Calculated properties

At the GGA-PBE level, a (110) film of RuTi (about 9 Å thick, with Ta for the outermost Ti) shows a mean nearest-neighbour distance of 2.618 Å, an out-of-plane distance between the outermost atoms of 6.752 Å and a first-neighbor distance from a substitutional site to the film's host atoms of 2.676 Å.
According to SevenNet-l3i5 (machine-learned potential), nickel(III) oxide (Ni2O3) (space group R-3c) has a mean atomic volume of 9.5 A^3/atom.
At the SevenNet-0+D3(BJ) (machine-learned potential) level, the (010) surface plane of tantalum pentoxide (Ta2O5) (space group Cmmm) (6.6 Å slab) shows a surface energy of 0.84 J/m2.
At the GGA-PBEsol level, a sheet of graphite (carbon) (space group P6_3/mmc) (5-layer) (remark: doubtful) shows a work function of 4.39 eV. In experiments on C (monolayer graphene, P63/mmc), the work function is 4.62 eV (monolayer, photoemission low kinetic energy cutoff).
At the PET-OMat-S (machine-learned potential) level, a neutral nitrogen-site vacancy (next to 1 Al and 4 Sc) in Al2N3Sc (space group P-3m1) (36-atom cell, chemical potentials of the pure elements) shows an E_f of 3.56 eV.
According to GGA-PBEsol, the (11-20) surface plane of germanium carbide (GeC) (space group R-3m) (13.0 Å slab) has a work function of 4.48 eV.
According to GGA-PBE, ordered Ga0.5Al0.5 (space group Aem2) has a mean atomic volume of 20.3 A^3/atom.
At the GGA-PBE level, the (11-20) surface of wurtzite SiGe (space group P63mc) (5.9 Å film, hydrogen-capped) shows a distance between the slab's top and bottom atomic planes, not counting H of 3.875 Å and a minimum pair distance r_min (H atoms omitted) of 2.404 Å.